Q: What does PBEsol+D3 give for γ-InSe (+2% uniaxial strain along [11-20]) (remark: doubtful: the gap is so narrow that the bands may be crossed or inverted)?
A: The theoretical min. direct gap is 0.100 eV.
In experiments on unstrained InSe (rhombohedral, R3m), the smallest direct gap is 1.35 eV.

Q: What does GGA-PBEsol give for monoclinic zirconium palladium nickel germanide ZrPd2NiGe4 (Pm)?
A: The mass density is 8.383 g/cm3, the ⟨dNN⟩ is 2.456 Å, the cell length b is 3.750 Å, the unit-cell parameter c is 6.298 Å, the lattice parameter β (conventional cell) is 90.38 degrees and the mean bond length between the Pd site and its 10 nearest neighbours is 2.784 Å.

Task: estimate the MACE-MPA-0 (machine-learned potential) result for wurtzite BAs.
Answer: volume per atom 14 A^3/atom
Experimentally, BAs (F-43m) has a volume of 13.63 Å³/atom (diffraction).

Q: What does GGA-PBE give for trigonal Pd-Au-In-Sn compound Pd3AuInSn (P3m1)?
A: The DOS within ~0.2 eV of EF is 0.415 states/eV per atom, the intraband plasma frequency ωp (isotropic average) is 6.498 eV, the intraband plasma frequency ωp (E ∥ ab) is 6.816 eV, the c-axis unscreened plasma energy is 5.811 eV, the directionally averaged resistivity–mean free path product is 9.756 10⁻¹⁶ Ω m² and the ρ0λ within the basal plane is 9.122 10⁻¹⁶ Ω m².

Q: What does HSE06@PBE give for rhombohedral ordered Si0.5Sn0.5 (R-3m)?
A: The theoretical min. direct gap is 0.823 eV.

Task: estimate the GGA-PBE result for trigonal ordered MgS0.5Se0.375Te0.125 (P3m1) (+0.75% biaxial strain in the (0001) plane).
Answer: direction-averaged hole mass mh (harmonic mean) 0.486 m₀, E_strain 0.763 meV per atom and half-trace of the in-plane stress tensor (compression negative) 0.645 GPa

Task: estimate the MACE-MPA-0 (machine-learned potential) result for B2 CoAl (Pm-3m) (+2% uniaxial strain along [111], other dimensions held) (remark: without LO-TO splitting).
Answer: maximum zone-center phonon frequency (no LO-TO splitting) 282 cm⁻¹

Q: What does DFT-LDA give for a 2D slab of PbGeSe2Te (remark: doubtful: it includes the strain energy of another functional's geometry)?
A: The formation energy per atom is 0.0 eV/atom.

Task: estimate the GGA-PBEsol result for orthorhombic Ni-Ga-Bi compound Ni2GaBi (Pmc2_1) (+1.2% uniaxial strain along [001]).
Answer: volume per atom 16 A^3/atom

Task: estimate the MS2 result for FeMo2 (P-3m1) (P-3m1 order with 50% unlike pairs).
Answer: magnetic moment 0.9 μB/atom

Task: estimate the HSE06@PBE result for monoclinic ordered In0.5Ga0.5AlS3 (Cm).
Answer: theoretical VBM–CBM gap 2.3 eV

Q: What does r2SCAN meta-GGA give for hexagonal Rb-Au compound RbAu5 (P6/mmm) (+1.8% shear strain between [1-100] and [11-20])?
A: The ⟨dNN⟩ is 2.886 Å, the min. Au–1NN distance is 2.790 Å and the longest Au bond length in the first coordination shell is 2.945 Å.

Task: estimate the r2SCAN meta-GGA result for calcite-type VBO3 (spins ferromagnetic).
Answer: largest single-site spin moment (m_max) 1.912 μ_B

Task: estimate the GFN1-xTB (tight binding) result for tetragonal V2CN (P4/mmm) (-0.8% biaxial strain in the (110) plane).
Answer: lowest Γ-point phonon frequency excluding acoustic modes (imaginary reported as negative) 149.2 cm⁻¹

Task: estimate the PET-OMat-S (machine-learned potential) result for monoclinic molybdenum carbide Mo6C5 (C2/m).
Answer: formation energy per atom 0.0 eV/atom

Task: estimate the GGA-PBE result for tetragonal PrOBr (P4/nmm) (on the lattice of PrOCl).
Answer: largest single-site spin moment (m_max) 1.903 μ_B

Q: What does GGA-PBE give for trigonal chromium nickel phosphide CrNiP2 (P-3m1)?
A: The DOS within ~0.2 eV of EF is 0.512 states/eV per atom and the mean magnitude of the group velocity on the Fermi surface is 2.833 10⁵ m/s.

Task: estimate the revPBE result for HfAu2 (I4/mmm).
Answer: formation energy per atom -0.5 eV/atom

Q: What does GGA-PBEsol give for Zn3PSb (Pmm2) (-1.2% biaxial strain in the (001) plane)?
A: The lattice parameter along the a axis is 3.903 Å, the cell length b is 4.119 Å, the unit-cell parameter c is 6.319 Å, the mass density is 5.703 g/cm3, the ⟨dNN⟩ is 2.480 Å and the min. Sb–1NN distance is 2.645 Å.

Task: estimate the GGA-PBEsol result for cubic Hg-Sn compound Hg2Sn (Fm-3m).
Answer: mass density 10.55 g/cm3, ⟨dNN⟩ 2.984 Å, lattice parameter along the a axis 6.892 Å and mean bond length between the Hg site and its 4 nearest neighbours 2.984 Å

Q: What does PET-MAD-S 1.6+D3(BJ) (machine-learned potential) give for beta-SiC (+0.75% uniaxial strain along [110])?
A: The E_strain is 0.708 meV per atom and the σ (uniaxial, tension positive) is 3.049 GPa.

Q: What does MACE-MPA-0 (machine-learned potential) give for YScIn2O6 (R3)?
A: The formation energy per atom is -2.7 eV/atom.

Q: What does GGA-PBEsol give for Ba2CeZrO6 (P4/mmm)?
A: The lattice parameter along the a axis is 6.096 Å, the unit-cell parameter c is 4.297 Å, the mass density is 6.260 g/cm3 and the ⟨dNN⟩ is 2.295 Å.

Q: What does r2SCAN meta-GGA give for tetragonal ordered Hg0.5Cd0.5Se0.5Te0.5 (I-4m2)?
A: The volume per atom is 32 A^3/atom.